First-principles data

Q: What does HSE06 give for NaAgCdSe2(11-20) surface in No. 156 (thickness t = 6.5 Å)?
A: The calculated bandgap energy is 2.03 eV.

Q: What does r2SCAN give for a thin film exposing the (100) face of SrAg2GaS4 (thickness ≈ 10 Å, indices referred to the ordered cell, Se substituted for the outermost S)?
A: The calculated bandgap energy is 0.00 eV.

Q: What does PBEsol+D3(BJ) give for alpha-magnesium sesquicarbide(100) surface (thickness t = 13.2 Å)?
A: The calculated bandgap energy is 1.24 eV.

Q: What does HSE06 give for Ti3Cu4Si2(10-10) surface in No. 189 (thickness t = 20.9 Å)?
A: The calculated bandgap energy is 0.00 eV.

Q: What does HSE06 give for CaYSe2F(100) surface in No. 129 (thickness t = 7.9 Å)?
A: The calculated bandgap energy is 1.83 eV.

Task: estimate the HSE06 result for Ni5As2(110) surface in No. 72 (thickness t = 10.3 Å).
Answer: calculated bandgap energy 0.00 eV

Q: What does r2SCAN give for scheelite-type ScVO4 in I41/a?
A: The calculated bandgap energy is 2.77 eV.
In experiments on ScVO4 (I41/amd), the optical gap is 3.49 eV (77 K, lowest band of the luminescence excitation spectrum).

Q: What does r2SCAN give for FrRbMnF6 in No. 216?
A: The calculated bandgap energy is 3.62 eV.

Q: What does HSE06 give for Ba3Se2Po(11-20) surface in No. 164 (thickness t = 9.5 Å)?
A: The calculated bandgap energy is 2.37 eV.

Task: estimate the r2SCAN+D3(BJ) result for Sc4SnBiN2(11-20) surface in No. 187 (thickness t = 6.6 Å).
Answer: calculated bandgap energy 0.00 eV

Q: What does r2SCAN give for the (010) surface of NbPtGe in Pnma (5.9 Å film)?
A: The calculated bandgap energy is 0.00 eV.
Experiment gives bulk NbPtGe (Pnma) a band gap of 0 eV (metallic, no gap).

Task: estimate the HSE06 result for the (100) surface of RhPdAs in P4/nmm (5.8 Å film).
Answer: calculated bandgap energy 0.00 eV

Q: What does r2SCAN give for Sr4Cu3Pd in No. 6?
A: The calculated bandgap energy is 0.00 eV.

Task: estimate the PBEsol+DMFT result for VCoPtPd in I-4m2.
Answer: calculated bandgap energy 0.00 eV

Q: What does HSE06 give for KTlSe3(110) surface in No. 36 (thickness t = 6.0 Å)?
A: The calculated bandgap energy is 2.42 eV.

Task: estimate the HSE06 result for Sc4InGaN2(11-20) surface in No. 187 (thickness t = 6.4 Å).
Answer: calculated bandgap energy 0.00 eV

Task: estimate the HSE06 result for Co3Pt3Ni2 in No. 71.
Answer: calculated bandgap energy 0.00 eV

Task: estimate the HISS result for ZrGe3(001) surface in No. 63 (thickness t = 9.6 Å).
Answer: calculated bandgap energy 0.00 eV

Task: estimate the vdW-DF3-opt2 result for Ba2CPNBr2 in No. 8.
Answer: calculated bandgap energy 2.70 eV

Q: What does rMS-RPBEl give for Sc4TeSe in No. 63?
A: The calculated bandgap energy is 0.00 eV.

Task: estimate the HSE06+D3(BJ) result for a sheet of TiTe2 in P63mc (2 layers).
Answer: calculated bandgap energy 0.00 eV
In experiments on bulk TiTe2 (P-3m1), the band gap is 0 eV (metallic, no gap).

Task: estimate the r2SCAN result for Ba3Zn2Ge2 in Immm.
Answer: calculated bandgap energy 0.00 eV

Q: What does HSE12 give for a 2D form of boron monoselenide (BSe) in No. 166 (2-layer)?
A: The calculated bandgap energy is 3.59 eV.

Task: estimate the HSE06 result for ScCu2Si(001) surface in No. 63 (thickness t = 9.5 Å).
Answer: calculated bandgap energy 0.00 eV